| Crystal | Space group | System | Functional | Remark | Result | experiment |
|---|---|---|---|---|---|---|
| L12 Pd3Pt | Pm-3m | - | MACE-MPA-0 (machine-learned potential) | - | formation energy -0.02 eV/atom | - |
| Cr3Fe4 | C2/m | - | SevenNet-0 (machine-learned potential) | - | volume 11.3 Å³/atom | - |
| SrHfCu10 | P6/mmm | neutral Cu vacancy (site 2 of 3), 36-atom cell | r²SCAN | - | mean outward shift of the defect site's first shell of neighbours -0.002 Å; largest shift of a host atom 0.254 Å | - |
| GeSSe | P3m1 | sheet, 3 layers | r2SCAN+D3(BJ) | doubtful | work function 6.30 eV | - |
| MgS3Zn2(11-20) surface | P3m1 | film 5.8 angstroms in thickness | PBEsol | - | surface energy 0.58 J/m2 | - |
| CdLiPtSn(110) surface | F-43m | film 6.9 angstroms in thickness | r²SCAN | - | surface energy 0.76 J/m2 | - |
| O3Pb4S | Pm | - | r²SCAN | - | hole mass (harmonic mean over directions) 1.531 m_e | - |
| GeNi2Si(010) surface | Pmc21 | film 5.6 angstroms in thickness | PBE | - | work function 4.42 eV | - |
| KNa3Ga6 | I4mm | - | PET-MAD-S 1.6 (machine-learned potential) | - | formation energy -0.17 eV/atom | - |
| rock-salt niobium monocarbide | Fm-3m | neutral point defect C_i, 32 atoms per supercell | PBE | - | largest shift of a host atom 0.525 Å | - |
| w-boron nitride(10-10) surface | - | film 8.9 angstroms in thickness | revTPSS | doubtful: it includes the strain energy of another functional's geometry | surface energy 2.05 J/m2 | - |
| CoNi3B2 | Fmm2 | - | PET-OMat-S (machine-learned potential) | - | volume 8.7 Å³/atom | - |
| actinium chloride | P63/m | point defect Sr_Ac, 25% Sr-doped | r2SCANh | - | theoretical widest gap near the Fermi level 6.249 eV; theoretical gap between filled and empty levels 0.000 eV | - |
| HfO8Ti2V | Cmm2 | point defect Bi_Ti (site 2 of 2), 1 of 4 replaced | PBEsol | - | density of states within about 0.4 eV of the Fermi level 0.189 states/eV per atom; spin polarisation near the Fermi level 66.82 %; net spin moment of the cell 1 μB; largest spin moment on one atom 0.422 μB | - |
| O4Se2Si3 | C2 | point defect Ge_Si (4-fold site), 1 of 9 replaced | PBE | - | lattice constant a 5.299 Å; lattice constant b 10.50 Å; lattice constant c 5.934 Å; mean distance from the doped site to its 2 nearest neighbours 1.810 Å; change in volume per atom 0.922 % | - |
| AsBrCaMg | Pmm2 | neutral point defect V_Mg, 32-atom supercell, elemental reference states | PBE | - | formation energy 2.57 eV | - |
| wurtzite gallium antimonide | - | - | LDA | - | theoretical band gap 0.00 eV | GaSb (P63mc): band gap = 0.84 eV (nanostructure, monochromated valence EELS onset) |
| Ag10Cu2SbSn3 | Pm | neutral point defect V_Ag (site 6 of 10), 32 atoms per supercell | PBEsol | - | density of states within about 0.4 eV of the Fermi level 0.283 states/eV per atom | - |
| In3Te2S | - | sheet | PBEsol | - | ionization energy 5.69 eV | - |
| Li3TlSe3 | Pm-3m | - | PET-MAD-S 1.6 (machine-learned potential) | - | volume 24.5 Å³/atom | - |
| HfN2Ti(110) surface | P4/mmm | film 8.8 angstroms in thickness | PBEsol | - | work function 2.38 eV | - |
| Fe2NiRu | P4/mmm | - | PBEsol | - | largest spin moment on one atom 2.241 μB | - |
| tungsten mononitride(10-10) surface | P63mc | film 9.9 angstroms in thickness | LDA | - | density of states within about 0.4 eV of the Fermi level 0.596 states/eV per atom | - |
| BiSn(001) surface | Cmce | film 6.5 angstroms in thickness | r²SCAN | - | work function 3.94 eV | - |
| Al6AsP2Sb3 | Pmm2 | - | optB88-vdW | - | theoretical widest gap near the Fermi level 0.946 eV; theoretical gap between filled and empty levels 0.946 eV | - |
| Ba2BiO6Ta(010) surface | C2/m | film 12.2 angstroms in thickness | PBE | - | theoretical band gap 2.57 eV | Ba2BiO6Ta (R-3): band gap = 3.2 eV (film, 40 nm, optical absorption) |
| Al2GaInSe4 | - | free-standing 2D crystal | PBE+D3(BJ) | doubtful: it includes the strain energy of another functional's geometry | energy of mixing from In3GaSe4 and Al3GaSe4 as such sheets -10.06 meV/atom | - |
| CdHgTe3Zn(100) surface | Imm2 | film 9.0 angstroms in thickness | HSE06@PBE | - | theoretical smallest direct gap 1.768 eV | - |
| Sb2SeTe2 | Pm | free-standing 2D crystal, 1-layer | MACE-MPA-0+D3(BJ) (machine-learned potential) | - | formation energy -0.11 eV/atom | - |
| CrPS4 | - | sheet | r²SCAN | - | ionization energy 6.15 eV | - |
| CrSi2 | P6422 | (0001) surface, 8.5 Å film | PBE | doubtful | surface energy 1.90 J/m2 | - |
| K2TaNbO6 | P4/mmm | neutral K vacancy, 30-atom cell, from the pure elements | PBE | doubtful: it includes the strain energy of another functional's geometry | formation energy 4.00 eV | - |